Simulation summary

[PBEsol] Ga2NiRh3 (No. 164) (remark: without LO-TO splitting): highest Γ-point phonon frequency = 248 cm-1
[HSE06] AgNi4Sb (No. 12) (remark: without LO-TO splitting): highest Γ-point phonon frequency = 241 cm-1
[MACE-MPA-0+D3(BJ) (machine-learned potential)] LiGeNO (Pmmn) (remark: without LO-TO splitting): highest Γ-point phonon frequency = 642 cm-1
[HSE06] Cs2Na3LiSbAs (Pm) (remark: without LO-TO splitting): highest Γ-point phonon frequency = 278 cm-1
[r2SCAN] YLi2O6I (No. 148) (remark: without LO-TO splitting): highest Γ-point phonon frequency = 763 cm-1
[HSE06] La4Ru4Si3Ge (I4mm) (remark: without LO-TO splitting): highest Γ-point phonon frequency = 360 cm-1
[r2SCAN] SnGe (P3m1), +0.75% biaxial strain in the (11-20) plane (remark: without LO-TO splitting): highest Γ-point phonon frequency = 250 cm-1
[PBEsol] SnInLaSc (No. 216) (remark: without LO-TO splitting): highest Γ-point phonon frequency = 142 cm-1
[rVV10] SnTaSSe3 (No. 156) (remark: without LO-TO splitting): highest Γ-point phonon frequency = 302 cm-1
[rVV10] BrCl (Cmcm), -0.5% biaxial strain in the (100) plane (remark: doubtful: it relaxed to a cell whose proportions differ from the given one's by over 8%; without LO-TO splitting): highest Γ-point phonon frequency = 261 cm-1
[PBEsol] Nb2CrZn (P4/mmm) (remark: without LO-TO splitting): highest Γ-point phonon frequency = 262 cm-1
[PBEsol] monoclinic InVO4 (C2/m) (remark: without LO-TO splitting): highest Γ-point phonon frequency = 958 cm-1 [experiment: InVO4 (Cmcm): highest zone-centre phonon = 918 cm⁻¹ (Raman)]
[r2SCAN] zinc-blende ZnSe, at a pressure of 2 GPa (remark: without LO-TO splitting): highest Γ-point phonon frequency = 215 cm-1 [experiment: ZnSe (zinc blende, F-43m) at ambient pressure: highest zone-centre phonon = 205 cm⁻¹ (powder, 300 K, Raman scattering)]
[r2SCAN] In2BaO4 (No. 141) (remark: without LO-TO splitting): highest Γ-point phonon frequency = 598 cm-1
[r2SCAN] B3N2P (No. 119), at a pressure of 20 GPa (remark: without LO-TO splitting): highest Γ-point phonon frequency = 1114 cm-1
[MACE-MPA-0 (machine-learned potential)] InAuNi (No. 74), +3% [010] uniaxial strain (remark: without LO-TO splitting): highest Γ-point phonon frequency = 209 cm-1